Calculations on YScSi2O7 [C2] (+1.2% biaxial strain in the (001) plane) with DFT (r2SCAN) yield a volume of 12.3 Å³ per atom. With DFT-PBEsol, we obtain for Ge4Si3C3 [R3m] a volume of 15.8 Å³ per atom. Calculations on rhombohedral germanium(II) telluride (at 1 GPa) with DFT (r2SCAN) yield a volume of 26.9 Å³ per atom. Experimentally, GeTe (Fm-3m) at ambient pressure has a volume of 27.16 Å³/atom (diffraction). Calculations on PtGeNi2Si4 [P2/m] with DFT-PBE yield a volume of 14.8 Å³ per atom. Calculations on TiMoN [Imma] with DFT-PBE yield a volume of 12.1 Å³ per atom. Calculations on Al4N3Sb [P3m1] with PBE+D3(BJ) (remark: doubtful: the cell may not be fully relaxed) yield a volume of 20.1 Å³ per atom. With PW91, we obtain for CaF2-type cobalt disilicide a volume of 12.9 Å³ per atom. Experiment gives it a volume of 12.87 Å³/atom (diffraction). With MACE-MPA-0 (machine-learned potential), we obtain for Sr2RuFeO6 [P4/mmm] a volume of 12.5 Å³ per atom. With PET-OMat-S (machine-learned potential), we obtain for NaMnO2 [P-1] (-1.2% biaxial strain in the (001) plane) a volume of 11.1 Å³ per atom. Experimentally, unstrained NaMnO2 (C2/m) has a volume of 10.70 Å³/atom (diffraction). Calculations on MnFe2Pd3Ni6 [Pmm2] (+1.6% biaxial strain in the (001) plane) with DFT-PBEsol yield a volume of 12.1 Å³ per atom. Calculations on NaCl-type ytterbium(II) selenide with DFT (r2SCAN) yield a volume of 24.7 Å³ per atom. As measured, it has a volume of 22.67 Å³/atom (diffraction). With DFT-PBEsol, we obtain for FeNiN [P4/mmm] a volume of 9.3 Å³ per atom. Calculations on CdSO4 (cadmium(II) sulfate) [Cmcm] with PET-OMat-S (machine-learned potential) yield a volume of 13.9 Å³ per atom. Experiment gives CdSO4 (Pmn21) a volume of 12.12 Å³/atom (diffraction). Calculations on LiTaO3 (lithium metatantalate) [R-3c] with SevenNet-l3i5 (machine-learned potential) yield a volume of 11.0 Å³ per atom. As measured, LiTaO3 (R3c) has a volume of 10.57 Å³/atom (293 K, diffraction). With PBE+D3(BJ), we obtain for cassiterite (tin(IV) oxide) (+0.8% biaxial strain in the (001) plane) a volume of 12.5 Å³ per atom. Experimentally, unstrained SnO2 (P42/mnm) has a volume of 11.92 Å³/atom (diffraction). Calculations on ScCdInO4 [R3m] (at 10 GPa) with DFT-PBEsol yield a volume of 12.9 Å³ per atom.